Within DFT-PBEsol, Ta2NbN3 (space group P-62m) (+3% uniaxial strain along [0001]) is found to have a cell volume per atom of 11.4 A^3/atom.
Within SevenNet-l3i5 (machine-learned potential), MgCdS2O8 (space group Amm2) is found to have a cell volume per atom of 12.5 A^3/atom.
Within PBE+D3(BJ), Sn3S4Se2 (space group P3m1) (+2.4% biaxial strain in the (0001) plane) is found to have a cell volume per atom of 23.9 A^3/atom.
YSc2N3 (space group P-3m1) (+2% uniaxial strain along [0001]) was studied in PW91, where its cell volume per atom equals 12.7 A^3/atom.
Within DFT (r2SCAN), kesterite-type Cu2ZnSnSe4 (-0.75% biaxial strain in the (001) plane) is found to have a cell volume per atom of 23.0 A^3/atom. Experiment gives unstrained Cu2ZnSnSe4 (I-42m) a volume of 22.93 Å³/atom (diffraction).
Within DFT (LDA), Zr4PtZn (space group C2/m) is found to have a cell volume per atom of 19.0 A^3/atom.
Within PET-OMat-S (machine-learned potential), Heusler Rh2CuSn (space group Fm-3m) is found to have a cell volume per atom of 15.0 A^3/atom. As measured, it has a volume of 14.51 Å³/atom (diffraction).
rutile-type ZrO2 was studied in DFT-PBEsol, where its cell volume per atom equals 12.9 A^3/atom. In the lab, ZrO2 (P21/c) shows a volume of 11.88 Å³/atom (diffraction).